Benchmark for Pr(HPO3)(H2PO2)·2H2O (P212121)

Volume
- calculated, r²SCAN+rVV10: 11.11 Å³/atom
- experiment: 11.59 Å³/atom (diffraction)